Q: What does PBE+D3(BJ) give for As1 Li3 (#194)?
A: The calculated electronic band gap is 0.67 eV.

Q: What does rSCAN give for C1 Li2 N2 (#139)?
A: The calculated electronic band gap is 4.02 eV.

Task: estimate the PET-OMAD-S (machine-learned potential) result for β-F₂Pb (remark: without LO-TO splitting).
Answer: highest-frequency Γ mode without LO–TO splitting 239 cm^-1
In the lab, F2Pb (Fm-3m) shows a highest zone-centre phonon of 257 cm⁻¹ (300 K, Raman scattering).

Q: What does PBEsol give for cubic Laves phase ZrW₂?
A: The near-Fermi-level density of states (DOS, window half-width ≈ 0.2 eV) is 0.465 states/eV per atom, the unscreened plasma energy averaged over polarisation directions is 4.710 eV and the bulk resistivity × MFP, directional mean is 14.27 10⁻¹⁶ Ω m².

Q: What does LDA give for Al1 Cu1 Pt2 (#123) (remark: doubtful)?
A: The ⟨vF⟩ is 5.919 10⁵ m/s.

Task: estimate the WC result for Nb1 Ru2 Ti1 (#225).
Answer: ⟨vF⟩ 3.170 10⁵ m/s

Task: estimate the HSE06@PBE result for galena (PbS).
Answer: calculated smallest valence-to-conduction band gap at the same k-point 0.615 eV
Experiment gives PbS (Fm-3m) a smallest direct gap of 0.41 eV (rocksalt, 300 K, direct).

Task: estimate the PBEsol result for Pb2 S2 Se1 Sn1 (#139) (under biaxial strain of +0.75% in the (001) plane).
Answer: strain perpendicular to the (001) plane -0.148 %